r2SCAN+rVV10 run on triclinic C5H6AgClN4O6 (space group P-1, triclinic) finished: V/N = 10.4 Å^3/atom; vs observed: volume 11.02 Å³/atom (295 K, diffraction)
r2SCAN run on cubic V6CoPd (space group Pm-3, cubic) finished: V/N = 13.0 Å^3/atom